| Formula | Symmetry | Case | measured | Functional | Remark | Result |
|---|---|---|---|---|---|---|
| FeRuSe2Zr2 | R3m | - | - | GGA-PBE | - | volume 17.8 Å³ per atom |
| BiClO2Sr(100) surface | Cmcm | thickness t = 8.5 Å | bulk BiClO2Sr (Cmcm): band gap 3.5 eV (powder) | r²SCAN | - | calculated band gap 2.05 eV |
| ordered TaAs0.75P0.25 | C2 | point defect Ge(P), x_Ge = 16.7% | - | r²SCAN | - | lattice constant a 4.839 Å; lattice constant b 11.62 Å; lattice constant c 4.840 Å; mean distance from the doped site to its 6 nearest neighbours 2.630 Å; change in volume per atom 0.449 % |
| CdPSe3 | R-3 | free-standing 2D crystal, 1L nanosheet | - | LAK | - | electron affinity 3.87 eV |
| Mo2O9W | P-3m1 | - | - | r²SCAN | doubtful: the cell and its end members may not have kept one structure | energy of mixing from WO3 and MoO3 in the Pm-3m structure 1.381 meV/atom |
| ordered NaTa0.5Nb0.5O3 | R3 | - | - | HSE06@PBE | - | calculated band gap 4.51 eV |
| AlInO3(11-20) surface | R3c | thickness t = 5.2 Å | - | GGA-PBE | - | mean distance to the nearest neighbour 1.928 Å; distance between the film's outermost nuclei 4.379 Å; shortest distance between two atoms 1.846 Å |
| periclase (magnesium monoxide) | - | (110) face, thickness t = 4.5 Å | bulk MgO (rock-salt, Fm-3m): band gap 7.8 eV (approximate) | HSE06@PBE | - | calculated band gap 2.89 eV |
| ScSe2Tl(11-20) surface | R-3m | thickness t = 3.9 Å | - | LAK | - | electron affinity 3.39 eV |
| titanium(IV) oxide(B) | - | (001) face, thickness t = 12.7 Å | bulk TiO2 (anatase, I41/amd): smallest direct gap 3.5 eV | GGA-PBE | - | calculated smallest direct gap 2.822 eV |
| ordered In0.2Ga0.4Al0.4As(010) surface | Imm2 | thickness t = 4.0 Å | - | LDA | - | surface energy 0.67 J/m² |
| Al2CdSb4Sn(010) surface | Cm | thickness t = 11.2 Å | - | GGA-PBEsol | - | electron affinity 4.38 eV |